Computed values

[HISS] hexagonal Pd2Ge, biaxial ε∥ = +3%, (0001) plane: cell volume per atom = 14.9 A^3/atom
[r²SCAN] BaHBrCl [Pm]: lowest ω_opt(Γ) (< 0 if imaginary) = 46.76 1/cm
[HSE12s+SOC] ordered Ta0.5Nb0.5C [Pmmn, no. 59]: near-Fermi-level density of states (DOS, window half-width ≈ 0.2 eV) = 0.261 states/eV per atom
[PET-OMat-S (machine-learned potential)] B4PAsSb2 [Pmm2, no. 25] (remark: without LO-TO splitting): ω_max(Γ) = 680 1/cm
[PBEsol+SOC] CrVO2 [R-3m, no. 166], at the lattice parameters of VMoO2: calculated energy gap = 0.00 eV
[GGA-PBEsol] ordered AlAs0.8Sb0.2 [Imm2, no. 44]: electron effective mass = 0.32 m_e
[HSE] CuIr2W [I4/mmm, no. 139]: near-Fermi-level density of states (DOS, window half-width ≈ 0.2 eV) = 0.326 states/eV per atom, ⟨vF⟩ = 7.589 10⁵ m/s
[HSE06+D3(BJ)] AgTa2Cl12 [P-1, no. 2]: enthalpy of formation = -1.24 eV/atom
[vdW-DF2] Rh2Ru [P-3m1, no. 164]: near-Fermi-level density of states (DOS, window half-width ≈ 0.2 eV) = 1.327 states/eV per atom, ⟨vF⟩ = 4.642 10⁵ m/s
[optB88-vdW] YPt3P [I4mm]: cell volume per atom = 17.8 A^3/atom
[GGA-PBEsol] BaPb3S4 [Cmmm]: Voigt–Reuss–Hill shear modulus = 28.42 GPa, E_Hill = 72.95 GPa, ν_VRH = 0.283, speed of sound (longitudinal, polycrystalline) = 3.725 km/s, S-wave velocity of the polycrystalline material = 2.048 km/s
[r²SCAN] CsNO3 [Pmmn, no. 59]: calculated energy gap = 3.73 eV
[LDA] CaTlNaS2 [C2/m, no. 12]: calculated energy gap = 1.73 eV
[r²SCAN] Sc2SiGeO7 [Cm, no. 8]: average nearest-neighbor distance around Si (CN = 4) = 1.633 Å, average nearest-neighbor distance around Ge (CN = 4) = 1.741 Å
[PBEsol+DMFT] Co5Ti [Cmmm, no. 65]: calculated energy gap = 0.00 eV
[r²SCAN] tetragonal TiPbO3 [P4mm, no. 99], biaxial ε∥ = +1%, (100) plane: cell volume per atom = 13.4 A^3/atom [measured: unstrained TiPbO3 (P4mm): volume = 12.67 Å³/atom (158 K, diffraction)]